formula  symmetry  system  method  remark  result  lab value
Ba3LuV4O12  R-3m, #166  -  r2SCAN  -  highest spin moment of any atom 1.600 μB  -
CaTi2Cr2O9  Pmmn  -  r2SCAN  -  highest spin moment of any atom 2.020 μB  -
LuVO3  Pm-3m, #221  on the lattice of LaVO3  PBEsol  doubtful  highest spin moment of any atom 0.626 μB  unstrained LuVO3 (Pnma): ordered moment = 1.2 μB (single crystal, for V, single-crystal neutron diffraction and spherical neutron polarimetry)
MgCr2O4  Cmc21  -  PBE  -  highest spin moment of any atom 2.298 μB  MgCr2O4 (phase not stated): ordered moment = 2.63 μB (for Cr, 4.2 K)
Sc2Cr17C2  C2/m  -  PBE  -  highest spin moment of any atom 0.000 μB  -
Sr2FeTeO6  Fm-3m  -  PBEsol  -  highest spin moment of any atom 3.636 μB  -
AlFeP2S6  -  sheet, -1.2% uniaxial strain along a shortest lattice vector  PBEsol  -  highest spin moment of any atom 2.647 μB; strain energy per atom 1.151 meV per atom; uniaxial stress as force per unit width (positive for tension) -0.955 N/m  -
CsMnCoF5  Imma, #74  -  r2SCAN  -  highest spin moment of any atom 4.590 μB  -
CrAsSe4  -  sheet, -3% biaxial strain in its plane  HSEsol  doubtful: the k-mesh, or the interpolation on it, may be too coarse  highest spin moment of any atom 2.934 μB  -
NiWO4  P2/c  -1% biaxial strain in the (100) plane  PBE  -  highest spin moment of any atom 1.547 μB  NiWO4 (P2/c): ordered moment = 2.25 μB (for Ni, by neutron diffraction, on a single crystal)
Fe4In3C2  P4/mmm, #123  -  PBE  -  highest spin moment of any atom 2.210 μB  -
AgNiRhF6  P42nm  -  r2SCAN  -  highest spin moment of any atom 1.760 μB  -